crystal; space group; system; functional; remark; result; measured
CeB4; P4/mbm, tetragonal; -; DFT (LDA); -; spin moment per Ce atom 0.00 μB; -
AlCr2C MAX phase; -; -; vdW-DF-cx; -; ΔH_f -0.22 eV per atom; -
InPS4; I-4; -; r2SCAN+D4; -; "lattice constant a 5.670 Å; lattice constant c 9.039 Å"; a = 5.59 Å (tetragonal)
zincblende BP; -; -; r2SCAN+rVV10; -; zone-center transverse-optic mode frequency ω_TO 822 cm-1; zone-centre TO phonon = 823 cm⁻¹ (sphalerite)
elpasolite BiNaCs2Cl6; -; -; LAK; -; ΔH_f -1.96 eV per atom; -
ZrS3; P21/m; -; PBE0; without LO-TO splitting; highest Γ-point phonon frequency 561 cm-1; highest zone-centre phonon = 530 cm⁻¹ (ZrSe3 type, Ag mode, S-S pair stretch, Raman)
ZnNa2Ge2Se6; I4/mcm, tetragonal; -; DFT (LDA); -; "lattice constant a 7.566 Å; lattice constant c 18.381 Å"; a = 7.757, c = 18.734 Å (293 K, diffraction)
α-Al3Y; -; -; PBE0; -; ΔH_f -0.50 eV per atom; formation enthalpy = -186 kJ/mol (give or take 0.019, at 298 K, by high-temperature Calvet calorimetry)
ulexite (NaCaB5O6(OH)6·5H2O); -; -; AM05; -; bulk modulus K 36 GPa; -
ottemannite Sn2S3; Pnma, orthorhombic; -; optB88-vdW; -; "lattice constant a 9.000 Å; cell length b 3.821 Å; lattice constant c 14.091 Å"; a = 8.878, b = 3.751, c = 14.02 Å (diffraction, on the paper's own axes)
K2B4O7; P-1; -; DFT-PBEsol; -; ΔH_f -2.46 eV per atom; K2B4O7 (phase not stated): formation enthalpy = -796.9 kcal/mol (polycrystal, 298 K, solution calorimetry)
α-MnS; Fm-3m, cubic; -; vdW-DF2; -; volume 18.5 Å³/atom; volume = 17.82 Å³/atom (diffraction)
orthorhombic PbCsBr3; -; -; r2SCAN0; -; computed band gap 3.58 eV; -
cubic TiSrO3; Pm-3m, cubic; -; rVV10; -; "shear modulus (isotropic average) 110 GPa; isotropic modulus of elasticity E 272 GPa; Poisson's ratio of a randomly oriented polycrystal 0.238; elastic tensor component C11 319 GPa; elastic tensor component C12 100 GPa; elastic tensor component C13 100 GPa"; shear modulus = 116.78 GPa (perovskite, cubic, 298 K, Hill average of single-crystal constants, ultrasonic pulse), Young's modulus = 267 GPa, Poisson's ratio = 0.236, C11 = 318 GPa (cubic, single crystal, 298 K), C12 = 100.64 GPa (cubic, single crystal, 298 K)
β-Ga2Se3; Cc, monoclinic; -; vdW-DF-cx; -; ΔH_f -0.55 eV per atom; Ga2Se3 (cubic, F-43m): formation enthalpy = -408.8 kJ/mol (298 K)
Al5Co2; P6_3/mmc, hexagonal; -; BEEF-vdW; -; "lattice constant a 7.675 Å; lattice constant c 7.599 Å"; a = 7.66, c = 7.59 Å (D8_11 (Al5Co2 type))
Pd2EuSi2; I4/mmm, tetragonal; -; revPBE+D3; -; ΔH_f -0.89 eV per atom; -
MnGeP2; I-42d; -; DFT-r2SCAN; -; computed band gap 1.11 eV; -
InAgTe2; I-42d, tetragonal; -; DFT-PBEsol; -; "lattice constant a 6.432 Å; lattice constant c 12.763 Å"; a = 6.42, c = 12.59 Å (chalcopyrite, 298 K)
KCN; Pmmn; -; RPBE; -; ΔH_f -0.29 eV per atom; KCN (Fm-3m): formation enthalpy = -113 kJ/mol, or -0.3904 eV/atom (298 K)
Cu; Fm-3m; -; HSE06+D3; -; volume 11.2 Å³/atom; volume = 11.58 Å³/atom (diffraction)
Ti3O5(OH)2; C2/m; -; B3LYP; -; "lattice constant a 16.526 Å; cell length b 3.742 Å; lattice constant c 9.527 Å; unit cell parameter beta 99.79 °"; -
Rh2FeSn; I4/mmm; -; RPBE; -; "lattice constant a 4.187 Å; lattice constant c 7.121 Å"; a = 4.15, c = 6.912 Å (tetragonally distorted Heusler, 293 K)
brunogeierite (Fe2GeO4); -; -; vdW-DF3-opt2; -; spin moment per Fe atom 3.39 μB; ordered moment = 3 μB (for Fe, give or take 0.1, in a non-coplanar order with six propagation vectors, by neutron diffraction, on a single crystal)
cubic Laves phase Co2Sc; -; -; rev-vdW-DF2; -; "spin moment per Sc atom 0.20 μB; spin moment per Co atom 1.00 μB"; -
Cs2AgBiBr6; Fm-3m; on the r2SCAN+rVV10 structure; DD-r2SCANH with spin-orbit coupling; -; computed band gap 2.42 eV; band gap = 2.3 eV (indirect)
Ga5Ba4LiSe12; P-42_1c, tetragonal; -; DFT (LDA); -; ΔH_f -1.23 eV per atom; -
skutterudite Os4EuSb12; -; -; r2SCAN+rVV10; -; "spin moment per Eu atom 6.85 μB; spin moment per Os atom 0.14 μB"; -
ε-FeSi; P2_13, cubic; -; vdW-DF2; -; "longitudinal elastic wave velocity 7.32 km/s; S-wave velocity V_S 4.36 km/s; Debye temperature 632 K"; Debye temperature = 680 K (single crystal, from elastic constants, from measured low-temperature elastic constants)
Bi12SiO20; I23, cubic; -; LAK; -; "shear modulus (isotropic average) 28.4 GPa; isotropic modulus of elasticity E 73.4 GPa; Poisson's ratio of a randomly oriented polycrystal 0.294; elastic tensor component C11 120 GPa; elastic tensor component C12 29.3 GPa; elastic tensor component C13 29.3 GPa"; shear modulus = 33 GPa, Young's modulus = 84 GPa, Poisson's ratio = 0.28, C11 = 128 GPa (cubic, single crystal), C12 = 29.4 GPa (sillenite)
ReK2H9; P-62m, hexagonal; geometry optimized with r2SCAN; HISS; -; computed band gap 6.97 eV; -
USi2; I41/amd; -; DFT-PBE; -; ΔH_f -0.35 eV per atom; formation enthalpy = -131 kJ/mol (direct-reaction calorimetry)